HSE06 hybrid DFT gives Hf3BN2 in Immm (-2.25% biaxial strain in the (001) plane) a calculated E_g of 0.00 eV. AM05 gives AgLaCuGa2 in I-4m2 a calculated E_g of 0.00 eV. DFT (PBEsol) predicts that CsRbAgSb in Ama2 (+3% biaxial strain in the (001) plane, other dimensions held) has a calculated E_g of 1.09 eV. HSE06 hybrid DFT predicts that CdHgBe4S6 in P3m1 has a calculated E_g of 1.51 eV. HSE06 hybrid DFT gives Ba2SeH2 in P-3m1 (at 8 GPa) a calculated E_g of 2.83 eV. DFT (PBEsol) predicts that KCdBiCl6 in P312 has a calculated E_g of 3.94 eV. HSE06 hybrid DFT gives CaCd3Al in I4mm (at 2 GPa) a calculated E_g of 0.00 eV. HSE06 hybrid DFT predicts that r-BN (+1.5% biaxial strain in the (0001) plane, other dimensions held) has a calculated E_g of 5.30 eV. When unstrained BN (3-layer polytype, R3m) is measured, the optical gap is 5.95 eV (8 K, micro-photoluminescence).